Within Stillinger-Weber (force field), zinc-blende ZnSe [F-43m] (+2% biaxial strain in the (001) plane, other dimensions held) is found to have a strain energy of 8.086 meV per atom and an average in-plane normal stress (+ tensile, − compressive) of 2.822 GPa.

zinc-blende GaAs [F-43m] (-1.5% uniaxial strain along [110], other dimensions held) was studied in WC, where its strain energy equals 2.170 meV per atom and its uniaxial stress (tension positive) equals -2.031 GPa.

Ga3NP2 [I-4m2] (+1.5% equibiaxial strain in (001), other strain components zero) was studied in DFT (PBEsol), where its strain energy equals 4.353 meV per atom.

Within r2SCAN meta-GGA, α-LiAlO2 [R-3m] (ε_biax = -0.8% in the (11-20) plane) is found to have an atomic volume of 8 Å³/atom. In the lab, unstrained LiAlO2 (P41212) shows a volume of 10.52 Å³/atom (diffraction).

Within DFT (PBEsol), face-centered cubic Pd is found to have a bulk modulus of 205 GPa. Measurements on it find a bulk modulus of 181 GPa (fcc).

Nb3Ag [Cmmm] (in the Mo3Ag lattice) was studied in WC, where its DOS within ~0.2 eV of EF equals 0.676 states/eV per atom and its average band velocity magnitude at EF equals 4.837 10⁵ m/s.

Within revPBE, alpha-Hf is found to have a (ρλ)_ab of 15.09 10⁻¹⁶ Ω m² and a c-axis resistivity–mean free path product of 12.27 10⁻¹⁶ Ω m².

rocksalt LaSe was studied in rev-vdW-DF2, where its calculated energy gap equals 0.0 eV. As measured, LaSe (Fm-3m) has a band gap of 0 eV (NaCl type, a metal, no gap).

Within DFT (PBEsol), B2 IrAl [Pm-3m] is found to have an atomic volume of 13 Å³/atom.

Within DFT (PBEsol), Al2ScInN4 [P4mm] is found to have a calculated Eg (direct) of 0.710 eV.

MgMoN2 [P63/mmc] (at 16 GPa) was studied in HSE06@PBE, where its calculated energy gap equals 1.5 eV.

Within DFT (PBEsol), Heusler HfPd2Al [Fm-3m] is found to have a bulk modulus of 174 GPa.